DFT results

Task: estimate the LDA result for a (001)-oriented film of InCuNa$_{2}$P$_{2}$ (with a thickness of about 7 Å) (remark: doubtful: the gap is so narrow that the bands may be crossed or inverted).
Answer: calculated min. direct gap 0.057 eV

Task: estimate the rev-vdW-DF2 result for Pb$_{3}$MgO$_{4}$ (space group I4mm).
Answer: calculated min. direct gap 2.237 eV

Task: estimate the HSE06@PBE result for the (100) surface of Na5Cl3I2 (space group C2/m) (18.4 Å film).
Answer: calculated min. direct gap 4.472 eV

Task: estimate the HSE06@PBE result for the (11$\bar{2}$0) surface of Al$_{2}$AsSb (space group R3m) (film thickness 10.6 Å).
Answer: calculated min. direct gap 1.621 eV

Q: What does PBE give for the (101) surface of TlSe-type InTe (film thickness 5.5 Å)?
A: The calculated min. direct gap is 0.372 eV.
Experimentally, bulk InTe (tetragonal TlSe-type, I4/mcm) has a band gap of 0.4 eV (77 K, scanning tunnelling spectroscopy).

Task: estimate the HSEsol result for the (110) surface of chalcopyrite CuInSe2 (space group I-42d) (6.2 Å film).
Answer: calculated min. direct gap 1.831 eV
When bulk CuInSe2 (chalcopyrite, I-42d) is measured, the band gap is 1.04 eV.

Task: estimate the PBE result for the (11$\bar{2}$0) surface of SnSiGe$_{2}$ (space group R3m) (hydrogen-terminated film, 6.3 Å thick).
Answer: calculated min. direct gap 1.435 eV

Q: What does HSE06@PBE give for an ultrathin sheet of BiLaO$_{2}$I$_{2}$ (space group P4mm) (2 monolayers)?
A: The calculated min. direct gap is 2.495 eV.

Q: What does HSE06 give for the (11$\bar{2}$0) surface of SnPb$_{4}$Se$_{4}$Te (space group R3m) (film thickness 4.3 Å)?
A: The calculated min. direct gap is 1.866 eV.
In the lab, bulk SnPb4Se4Te (alloy, Fm-3m) shows a band gap of 0.14 eV (300 K, handbook value).

Task: estimate the HSE06@PBE result for the (11$\bar{2}$0) surface of AlGaN$_{2}$ (space group P3m1) (film thickness 7.9 Å).
Answer: calculated min. direct gap 3.281 eV

Q: What does HSE06@PBE give for the (110) surface of InAlAsSb (space group P2221) (13.1 Å film)?
A: The calculated min. direct gap is 1.312 eV.

Q: What does HSE06@PBE give for GaInO$_{3}$ (space group R$\bar{3}$)?
A: The calculated min. direct gap is 3.480 eV.
When GaInO3 (β-Ga2O3 type, C2/m) is measured, the band gap is 3.3 eV (approximate).

Q: What does GLLB-SC give for the (0001) surface of SiGe (space group P6$_{3}$/mmc) (hydrogen-terminated film, 19.3 Å thick)?
A: The calculated min. direct gap is 1.403 eV.

Task: estimate the r2SCAN result for the (110) surface of ZrHfO$_{4}$ (space group I4$_{1}$/a) (film thickness 3.5 Å).
Answer: calculated min. direct gap 4.255 eV

Task: estimate the HSE06@PBE result for the (11$\bar{2}$0) surface of Ga$_{2}$PAs (space group P3m1) (film thickness 7.8 Å).
Answer: calculated min. direct gap 2.404 eV
Measurements on GaP0.5As0.5 (alloy, F-43m) find a smallest direct gap of 2.04 eV (polycrystal, 1e+17 carriers per cm³, 300 K, electroreflectance).

Task: estimate the PBE0@PBE result for an ultrathin sheet of 3R-MoSe$_{2}$ (4 monolayers).
Answer: calculated min. direct gap 2.620 eV
Experiment gives bulk MoSe2 (P63/mmc) a smallest direct gap of 1.47 eV (single crystal, optical absorption).